Computed values

At the optB86b-vdW level, GeSc2Se2Te2 in #119 (remark: doubtful: the gap is so narrow that the bands may be crossed or inverted) shows a calculated VBM–CBM gap of 0.14 eV.
According to HSE06@PBE, SiO2 in Ima2 has a calculated smallest valence-to-conduction band gap at the same k-point of 7.687 eV. Measurements on SiO2 (P42/mnm) find an optical gap of 8.75 eV (single crystal, 290 K, optical absorption threshold).
According to rev-vdW-DF2, Sn3SeO6 in #2 (+1.6% biaxial strain in the (001) plane) has a total energy per atom referenced to zero strain of 1.123 meV atom⁻¹ and an average in-plane stress (tensile positive) of 0.743 GPa.
According to PBEsol, SrMgHfZrO6 in Pmm2 (at 4 GPa) has a cell length a of 5.726 Å, a b-axis length of 5.729 Å, a c-axis lattice parameter of 4.151 Å, a D_calc of 5.825 g/cm³, a ⟨dNN⟩ of 2.070 Å and a minimum distance from Mg to its nearest neighbors of 2.076 Å.